Formula; Space group; Case; Theory; Remark; Result; experiment
Ba4Co; Pm-3m; -; r2SCAN+rVV10; -; density of states within about 0.2 eV of the Fermi energy 1.358 states/eV per atom; -
Ca2FeO3Cl; P4/nmm; -1% (001) biaxial strain; DFT-r2SCAN; -; relative change in the (001) interplanar spacing 1.321 %; -
PtSbS; P213; under an applied pressure of 2 GPa; DFT-PBEsol; -; density of states within about 0.4 eV of the Fermi energy 0.418 states/eV per atom; -
ordered Hf0.75Zr0.25O2; R-3m; under an applied pressure of 5 GPa; DFT-r2SCAN; -; calculated energy gap 4.13 eV; -
Mn2Fe5Zn; I4/mmm; -; MACE-MPA-0 (machine-learned potential); -; incompressibility 144 GPa; -
Mn3FeCo2Ni6; Pmm2; +2% (001) biaxial strain; DFT-PBEsol; -; calculated energy gap 0.00 eV; -
Ta3Ru; Pm-3n; -; AM05; -; volume per atom 16.6 Å3/atom; -
Mn5Ni; P-62m; -; MEAM (force field); without LO-TO splitting; highest phonon wavenumber at q = 0 (without LO–TO splitting) 239 1/cm; -
CdTaNi2; P4/mmm; -; RPA@r2SCAN; -; E_f -0.12 eV per atom; -
CsMnOSe; P4/nmm; -; DFT-PBEsol; not the ground state; "density of states within about 0.2 eV of the Fermi energy 0.733 states/eV per atom; spin polarization around the Fermi energy 98.30 %; largest single-site spin moment (m_max) 3.806 μ_B"; -
BaY2Hg4; Immm; -; DFT-PBEsol; -; E_f -0.56 eV per atom; -
Cs2CAs2; I4/mmm; -; PET-MAD-S 1.6 (machine-learned potential); -; volume per atom 54.1 Å3/atom; -
Au5NiBi; P4/mmm; -; DFT (LDA); -; incompressibility 137 GPa; -
Hf2SiNi4Ge4; Immm; -; DFT-HSE06; -; volume per atom 14.8 Å3/atom; -
Mg6Zr3Sc5; Amm2; Amm2 order with 25% unlike pairs; DFT-PBEsol; -; E_f -0.04 eV per atom; -
B11 TiAg; P4/nmm; +1.6% uniaxial strain along [110]; rev-vdW-DF2; doubtful; mean Fermi speed 3.445 10⁵ m/s; -
δ-MoN; P63mc; -; DFT-r2SCAN; -; volume per atom 10.0 Å3/atom; volume 10.01 Å³/atom (diffraction)
SrCu2CdSb2; P-3m1; -; DFT-HSE06; -; "density of states within about 0.2 eV of the Fermi energy 0.072 states/eV per atom; C11 121.7 GPa; C12 50.90 GPa; C13 28.47 GPa; C33 75.69 GPa; C44 -3.72 GPa"; -
TiV3O8; Pm; shear strain of +3.6% between the [100] and [010] directions; HSEsol; -; total magnetic moment per atom 0.25 μ_B/atom; -
CoAg2CuIn2; P3m1; -; PET-OMat-S (machine-learned potential); -; E_f 0.15 eV per atom; -
PbMn2Cl6; P-31m; -; MACE-MPA-0 (machine-learned potential); -; E_f -1.26 eV per atom; -
Co4PdPt3; Cm; +0.75% shear strain between [100] and [010]; DFT-r2SCAN; -; "density of states within about 0.2 eV of the Fermi energy 0.699 states/eV per atom; spin polarization around the Fermi energy -65.77 %; largest single-site spin moment (m_max) 2.138 μ_B"; -
Li3Y3AgCuZn; P-6; -; DFT-PBEsol; -; density of states within about 0.2 eV of the Fermi energy 0.971 states/eV per atom; -
AlGaS2Te; P43; -; DFT-r2SCAN; -; E_f -0.87 eV per atom; -
ordered Ba0.5Ca0.5Mg2Bi2; Cmmm; -; DFT-r2SCAN; -; volume per atom 31.2 Å3/atom; -
Rb2PdPtO4; C2; C2 ordered phase; DFT-r2SCAN; -; "density of states within about 0.4 eV of the Fermi energy 0.598 states/eV per atom; energy relative to the Amm2 ordering 0.586 meV per atom"; -
Ga3NSb2; P3m1; -; DFT-PBEsol; -; density of states within about 0.4 eV of the Fermi energy 0.238 states/eV per atom; -
CaScIrPt; Amm2; -; DFT-r2SCAN; doubtful: it relaxed to a cell whose proportions differ from the given one's by over 8%; softest optical mode frequency at q = 0 (negative if unstable) 69.83 1/cm; -
scandium monotelluride (ScTe); P63/mmc; -; LDA (VWN); -; density of states within about 0.2 eV of the Fermi energy 0.622 states/eV per atom; -
PtSeTe; C2/m; -; optB88-vdW; -; calculated energy gap 0.00 eV; -
Li3AuZn; C2/c; cell parameters taken from Pd3AuZn; DFT-PBEsol; -; density of states within about 0.2 eV of the Fermi energy 0.329 states/eV per atom; -
CdGeCl6; R-3; on the lattice of CdSnCl6; optB86b-vdW; doubtful; direction-averaged hole mass mh (harmonic mean) 2.169 m_e; -